* normal spinel MgAl₂O₄: HSEsol formation energy from the elements -3.20 eV per atom [experimental value: formation enthalpy -2299.1 kJ/mol, or -3.4041 eV/atom (spinel, 298.15 K, about 15% inversion)]
* K2Cd(CN)4 (Fd-3m): revPBE volume per atom 27.1 A^3/atom [experimental value: volume 24.06 Å³/atom (diffraction)]
* cubanite (CuFe2S3) (Pnma): rev-vdW-DF2 elastic constant C33 97.0 GPa, elastic constant C44 24.4 GPa, elastic constant C66 15.8 GPa
* tetragonal NaInTe₂ (I4/mcm): optB88-vdW a-axis length 8.334 Å, unit cell dimension c 7.257 Å [experimental value: a = 8.33 Å]
* low-temperature GeS₂ (Fdd2): optB88-vdW calculated bandgap 2.13 eV [experimental value: GeS2 (phase not stated): band gap 3.4 eV]
* CuSO4·5H2O (P-1): AM05 volume per atom 9.0 A^3/atom [experimental value: volume 8.54 Å³/atom (100 K, diffraction)]
* rhombohedral Cr₂O₃ (R3̄c): PBE+D3 (remark: in its own antiferromagnetic order) net magnetization 0.00 μ_B/atom
* MnAl₂O₄ spinel: vdW-DF2 formation energy from the elements -2.90 eV per atom [experimental value: formation enthalpy -2100.4 kJ/mol (cubic, 298 K)]
* orthorhombic FeSi₂ (Cmce): MS2 a-axis length 9.777 Å, unit-cell parameter b 7.685 Å, unit cell dimension c 7.784 Å [experimental value: a = 9.877, b = 7.814, c = 7.83 Å (beta, orthorhombic, Cmce setting, powder XRD, on the paper's own axes)]
* monoclinic NaBa₂Cu₃S₅ (C2/m): DFT-HSE06 formation energy from the elements -1.18 eV per atom
* monoclinic Pb₄(BO₃)₂(SO₄) (P2₁/c): r2SCAN+rVV10 calculated smallest valence-to-conduction band separation at the same k-point 3.62 eV [experimental value: band gap 4.03 eV (monoclinic)]
* tetragonal RbH₂PO₄ (I4̄2d): HSE06+D3 a-axis length 7.487 Å, unit cell dimension c 7.214 Å [experimental value: a = 7.58, c = 7.28 Å (H2_2 (KH2PO4 type))]
* ZrSiS (P4/nmm): OFR2 rigidity modulus μ of the isotropic aggregate 97.9 GPa, aggregate Young's modulus 238 GPa, isotropic Poisson's ratio 0.214, elastic constant C11 270 GPa, elastic constant C12 77.4 GPa, elastic constant C13 82.5 GPa
* rock-salt CaO (Fm3̄m): BLYP ε_s 17.2 [experimental value: static permittivity 12 (NaCl type)]
* tetragonal NaBH₄ (P4₂/nmc): B3LYP a-axis length 4.384 Å, unit cell dimension c 5.877 Å [experimental value: a = 4.354, c = 5.907 Å (tetragonal, 78 K, body-centred cell, X-ray diffraction)]
* stannite Cu₂CdSnSe₄ (I4̄2m): DFT-r2SCAN formation energy from the elements -0.45 eV per atom
* alpha-Mn₃O₄: HSEsol a-axis length 5.702 Å, unit cell dimension c 9.383 Å [experimental value: a = 5.762, c = 9.47 Å (hausmannite)]
* Bi12TiO20 (I23): BLYP rigidity modulus μ of the isotropic aggregate 16.4 GPa, aggregate Young's modulus 42.8 GPa, isotropic Poisson's ratio 0.307, elastic constant C11 79.3 GPa, elastic constant C12 15.8 GPa, elastic constant C13 15.8 GPa [experimental value: C11 125 GPa (295 K), C12 28 GPa (295 K)]
* monoclinic KInSe₂ (C2/c), on the r2SCAN+rVV10 structure: DFT-HSE06 calculated smallest valence-to-conduction band separation at the same k-point 2.53 eV [experimental value: KInSe2 (C2/c): band gap 2.71 eV (film, UV/visible spectroscopy)]
* K2ReH9 (P-62m): r2SCANh volume per atom 12.0 A^3/atom [experimental value: volume 12.23 Å³/atom (diffraction)]
* rock-salt YS (Fm-3m): PBEsol, Reuss's bound at 300 K, on the crystal relaxed again in that incompressibility 99 GPa [experimental value: bulk modulus 96.9 GPa (single crystal, sound velocity at 30 MHz)]
* γ-WO₃: MS2 a-axis length 7.387 Å, unit-cell parameter b 7.567 Å, unit cell dimension c 10.690 Å, unit cell parameter beta 133.44 ° [experimental value: a = 7.297, b = 7.528, c = 7.68 Å (monoclinic, powder, P21/n setting, XRD Rietveld refinement, on the paper's own axes)]
* H-form P₄O₁₀: HSE06+D3 volume per atom 13.9 A^3/atom [experimental value: volume 14.59 Å³/atom (diffraction)]
* spinel ZnCo₂O₄: RPBE highest Γ-point phonon frequency including LO-TO splitting 654 1/cm
* alpha-SnSe (Pnma): DFT-r2SCAN calculated bandgap 1.00 eV [experimental value: band gap 0.9 eV (approximate)]
* NdFeO3 (Pnma): rev-vdW-DF2 formation energy from the elements -2.54 eV per atom [experimental value: formation enthalpy -1360 kJ/mol (compiled experimental thermochemistry)]
* monoclinic KOH (P2₁/c): DFT-PBE volume per atom 14.4 A^3/atom [experimental value: volume 14.04 Å³/atom (diffraction)]
* trigonal CaI₂ (P3̄m1), on the r2SCAN+rVV10 structure: HSE06 with spin-orbit coupling calculated smallest valence-to-conduction band separation at the same k-point 4.90 eV
* antifluorite Mg₂Si: B3LYP calculated smallest valence-to-conduction band separation at the same k-point 2.93 eV [experimental value: smallest direct gap 2.1 eV (fluorite, Γ15 to Γ1 transition, from optical spectra)]
* Nb₄AlC₃ MAX phase: RPBE a-axis length 3.161 Å, unit cell dimension c 24.435 Å [experimental value: a = 3.13, c = 24.12 Å]
* cubic NaH (Fm3̄m): rev-vdW-DF2 formation energy from the elements -0.26 eV per atom [experimental value: formation enthalpy -56.275 kJ/mol (298.15 K)]
* tetragonal KAg₂SbS₄ (I4̄2m): r2SCAN0 a-axis length 6.868 Å, unit cell dimension c 8.622 Å [experimental value: a = 6.886, c = 8.438 Å (crystal structure determination)]